First-principles data

formula  symmetry  case  functional  remark  result  measured
Mg<sub>6</sub>InAl  P4/mmm  -  PET-OMAD-S (machine-learned potential)  -  G<sub>H</sub> 21.04 GPa; isotropic Young's modulus in the Voigt–Reuss–Hill (VRH) scheme 53.80 GPa; stiffness matrix element C11 65.03 GPa; stiffness matrix element C12 27.45 GPa; stiffness matrix element C13 29.02 GPa; stiffness matrix element C33 63.35 GPa  -
In<sub>2</sub>Sb<sub>4</sub>N<sub>3</sub>P<sub>3</sub>  P3m1  -  PET-OMat-S (machine-learned potential)  doubtful: it includes the strain energy of another functional's geometry  enthalpy of formation 0.3 eV/atom  -
SrCaCuO<sub>2</sub>F<sub>2</sub>  Cmcm  -  PBEsol  -  enthalpy of formation -2.7 eV/atom  -
ZrSnPt<sub>3</sub>Se<sub>10</sub>  P3m1  (0001) biaxial strain, ε = +0.8%  GFN1-xTB (tight binding)  doubtful: it relaxed to a cell whose proportions differ from the given one's by over 8%  cell volume per atom 20 Å3/atom  -
Rb3K2LiBi2  R-3m  -  PET-OMat-S+D3(BJ) (machine-learned potential)  -  enthalpy of formation -0.4 eV/atom  -
La2NiCdO6  R-3  -  LDA  doubtful: it includes the strain energy of another functional's geometry  enthalpy of formation -2.4 eV/atom  -
Li<sub>2</sub>C<sub>2</sub>N<sub>2</sub>SeS  P1  P1 chemical order, 56% hetero-pairs  PBEsol  doubtful: the cell isn't fully relaxed  energy relative to the Pm ordering -0.226 meV/atom  -
Rb3CrH6  Fm-3m  -  B1WC  -  net magnetization 0.3 Bohr magnetons per atom  -
Ti<sub>3</sub>MoSi<sub>2</sub>  Fmm2  -  PBEsol  -  enthalpy of formation -0.7 eV/atom  -
Co<sub>6</sub>Pd<sub>2</sub>Sn<sub>3</sub>Sb  Pmm2  -  vdW-DF-cx  -  DOS within ~0.4 eV of E<sub>F</sub> 1.281 states/eV per atom; spin polarisation of the electronic states near the Fermi level -49.56 %; maximum local spin moment 0.880 μB  -
Hf2GeSiO8  P-4m2  +1.5% biaxial strain in the (001) plane, other dimensions held  PBEsol  without LO-TO splitting  top zone-centre optical mode 814 1/cm  -
Y3PdIn5  P-62m  -  optPBE-vdW  doubtful: it includes the strain energy of another functional's geometry  enthalpy of formation -0.6 eV/atom  -
RbTaBr<sub>6</sub>  R-3m  keeping the RbTaCl<sub>6</sub> lattice  SCAN  -  harmonic average of the effective mass of holes over crystal directions 1.186 m_e  -
RuCo5Cu2  Immm  +4.5% shear strain between [001] and [100]  r2SCAN  -  DOS within ~0.2 eV of E<sub>F</sub> 0.752 states/eV per atom; spin polarisation of the electronic states near the Fermi level -53.62 %; maximum local spin moment 1.970 μB; ΔE vs. the undeformed cell 8.385 meV/atom; shear stress σ<sub>s</sub> 5.166 GPa  -
KO3I  P21/m  -  TPSS  doubtful: it includes the strain energy of another functional's geometry  enthalpy of formation -0.9 eV/atom  formation enthalpy = -508.2 kJ/mol (monoclinic, 298 K)
Hg3Mg3SSe5  P3m1  -  HSE06  -  enthalpy of formation -0.8 eV/atom  -
Ba<sub>4</sub>PdCuZn<sub>2</sub>  P-6m2  -  vdW-DF2  -  calculated electronic band gap 0.0 eV  -
Co3Ni  R-3m  -3% biaxial strain in the (0001) plane  OFR2  -  net magnetization 1.4 Bohr magnetons per atom  -
SiAs  Pnnm  at 8 GPa  TM  -  DOS within ~0.2 eV of E<sub>F</sub> 0.247 states/eV per atom  -
LiCa2AgP2  P-6m2  -  PBEsol  -  calculated minimum direct energy gap 0.783 eV  -
MnCo<sub>2</sub>Al  Pm-3m  -  PET-OMat-S (machine-learned potential)  -  enthalpy of formation -0.3 eV/atom  MnCo2Al (alloy, Pm-3m): formation enthalpy = -0.2861 eV/atom (298 K, high-temperature direct synthesis calorimetry)
Nb<sub>4</sub>W<sub>5</sub>  P-3m1  -  r2SCAN  -  mass density 14.25 g cm⁻³; average nearest-neighbor distance 2.745 Å; a-axis lattice constant 4.554 Å; lattice constant c 8.372 Å; mean distance d<sub>avg</sub> of the 14 nearest atoms from the Nb site 2.976 Å  -
Ir<sub>3</sub>Pd<sub>2</sub>  I4/mmm  -  r2SCAN  -  DOS within ~0.2 eV of E<sub>F</sub> 1.342 states/eV per atom  -
MgHgGe<sub>2</sub>P<sub>4</sub>  I-4  -1.2% [001] uniaxial strain  PBEsol  -  m<sub>e</sub>* 0.11 m_e  -